We ran r2SCAN+rVV10 on rhombohedral Li2PbF6 in R-3 and found that its modulus of rigidity is 16 GPa and its modulus of elasticity in tension is 41 GPa.

When SrZnSn in P63/mmc is calculated with r²SCAN, the modulus of rigidity is 31 GPa and the modulus of elasticity in tension is 76 GPa.

When orthorhombic Th2ZrO6 in Imm2 is calculated with HSE, the calculated VBM–CBM gap is 5.4 eV.

When SnH4 in I-43m is calculated with HSE, the calculated smallest direct gap is 6.89 eV.

When infinite-layer SrCuO2 in P4/mmm is calculated with HSE, the maximum atomic magnetic moment μ_max is 0.64 Bohr magnetons and the μ_0M_s is 0.00 T.

We ran r2SCAN+rVV10 on hexagonal Ta2As in P6_3/mmc and found that its crystallographic density D_x is 13.80 g cm⁻³, its cohesion energy is 6.76 eV/atom and its density of states at the Fermi energy is 1.00 per eV per atom.

We ran HSE on orthorhombic Cs2NiAs4 in Cccm and found that its calculated smallest direct gap is 0.77 eV.

When tetragonal CaMo2O4 in I4_1/amd is calculated with r2SCAN+U, the magnetization M is 0.0 μ_B/atom.

When YMoIBr5 in F222 is calculated with r2SCAN+rVV10, the mean atomic volume is 43 Å³ per atom.

We ran r2SCAN+U on triclinic TlCoF6 in P-1 and found that its calculated smallest direct gap is 2.32 eV.

When Ba3Pb2O7 in I4/mmm is calculated with r²SCAN, the mean atomic volume is 17 Å³ per atom.

When rhombohedral SrCoOSe in R3m is calculated with r2SCAN+rVV10, the formation enthalpy is -1.7 eV/atom.

When orthorhombic La4BiO4Cl in Cmmm is calculated with r2SCAN+rVV10, the calculated VBM–CBM gap is 2.0 eV.

We ran r²SCAN on triclinic LaCoO3 in P-1 and found that its mean atomic volume is 11 Å³ per atom. Measurements on LaCoO3 (Pm-3m) find a volume of 11.15 Å³/atom (diffraction).

We ran r2SCAN+U on rhombohedral MnPdCl6 in R-3 and found that its crystallographic density D_x is 3.51 g cm⁻³ and its energy relative to the most stable decomposition products is 40 meV atom⁻¹.

We ran DD-r2SCANH with spin-orbit coupling on trigonal SrGeTeO6 in P312 and found that its calculated VBM–CBM gap is 6.8 eV.